PBE+D3 predicts that the beta-Ge₃N₄(0001) surface [P6₃/m] (7.7 Å thin film) has an EA of 5.17 eV.

LDA gives the (11-20) surface of Ga2PSb [R3m] (8.1 Å film) an EA of 4.26 eV.

r2SCAN predicts that a sheet of monoclinic ZrPtS₂Se₂ [Pm] (1-layer) (remark: doubtful) has an EA of 4.84 eV.

In the lab, InSe (layered, R3m) shows an electron affinity of 4.45 eV (few layers). r²SCAN+rVV10 predicts that a sheet of rhombohedral InSe [R3m] (2 monolayers) has an EA of 4.46 eV.

LDA gives a sheet of W2Mo2S7Se [Pm] (2 layers) (remark: doubtful) an EA of 4.18 eV.

PBE gives the zinc blende SiC(110) surface (9.3 Å slab, dangling bonds saturated with H) an EA of 3.07 eV.

r²SCAN+rVV10 predicts that a sheet of bulk Janus 3R-MoSSe (3 monolayers) (remark: doubtful) has an EA of 5.51 eV.

HSE06 predicts that the hexagonal KCaCO₃F(11-20) surface [P-6m2] (12.9 Å thin film) has an EA of 1.51 eV.

Experimentally, InN (P63mc) has an electron affinity of 5.8 eV. PBEsol gives the wurtzite InN(11-20) surface (5.3 Å thin film) an EA of 4.87 eV.

PBEsol gives the rhombohedral AlBNAs(11-20) surface [R3m] (9.8 Å thin film) an EA of 4.08 eV.

RPBE+D3 predicts that a sheet of Bi₂Sb₂Se₂STe₃ (remark: doubtful) has an EA of 4.49 eV.

LDA gives boron-site silicon (SiB) in a sheet of AlBN₂ (1 of 8 replaced) an EA of 2.84 eV.

HSE06 gives the orthorhombic Ga₂Al₃Sb₅(100) surface [Imm2] (8.7 Å thin film) an EA of 3.83 eV.

Measurements on CdS (P63mc) find an electron affinity of 4.5 eV (n-type). PBE gives the zinc blende CdS(110) surface [F-43m] (6.2 Å thin film) an EA of 4.02 eV.

r2SCAN gives the (0001) surface of Bi2O3 [R-3c] (4.6 Å film) an EA of 2.53 eV.

HSE06@PBE predicts that a sheet of rhombohedral BiSbTe₃ [R3m] (1-layer) (remark: doubtful) has an EA of 4.02 eV.

PBE+D3(BJ) gives a sheet of 3R-MoSe₂ (2 monolayers) (remark: doubtful) an EA of 3.96 eV.

PBE+D3 predicts that the (010) surface of Be3ZnO4 [Amm2] (6.8 Å film) has an EA of 3.81 eV.

LDA gives the orthorhombic Si₂N₂O(010) surface [Cmc2₁] (8.3 Å thin film) an EA of 3.88 eV.

r2SCAN predicts that the (100) surface of CuBiS2 [Pnma] (15.4 Å film) has an EA of 4.17 eV.

PBEsol gives the monoclinic ZnWO₄(001) surface [P2/c] (5.0 Å thin film) an EA of 4.34 eV.

HSE06 gives iodine-site sulfur (SI) in a sheet of CdI₂ (in-plane strain εxx = εyy = +1%, 4.17% S) an EA of 5.80 eV.

When ZrO2 (phase not stated) is measured, the electron affinity is 2.4 eV. LDA gives the (010) facet of baddeleyite (ZrO₂) (5.2 Å thin film) an EA of 1.86 eV.

r2SCAN predicts that the tetragonal SrAgSF(100) surface [P4/nmm] (6.1 Å thin film) has an EA of 2.74 eV.

PBE+D3(BJ) predicts that a sheet of monoclinic Hf₂SnS₆ [C2/m] (2 monolayers) has an EA of 5.50 eV.

r2SCAN gives the (010) surface of Y2Sc3AlN6 [C2/m] (9.7 Å film) an EA of 1.78 eV.

PBEsol predicts that the tetragonal LaSi₂NbO₈(100) surface [I-4m2] (3.4 Å thin film) has an EA of 5.32 eV.

PBEsol gives a neutral selenium-on-sulfur antisite defect (SeS) (site 2 of 3) in a sheet of SnSSe (supercell size: 27 atoms) (remark: doubtful) an EA of 5.23 eV.

HSE06@PBE gives the B3 AlP(110) surface (11.7 Å thin film) an EA of 4.19 eV.

optB88-vdW gives a sheet of monoclinic Hf₄S₃Se₅ [Cm] (1-layer) (remark: doubtful) an EA of 5.16 eV.

PBE predicts that the tetragonal Sc₂S₂Se(100) surface [I-4m2] (3.8 Å thin film) has an EA of 4.48 eV.

PBE+D3(BJ) gives the orthorhombic GaAl₂P₃(010) surface [Imm2] (11.6 Å thin film) an EA of 4.29 eV.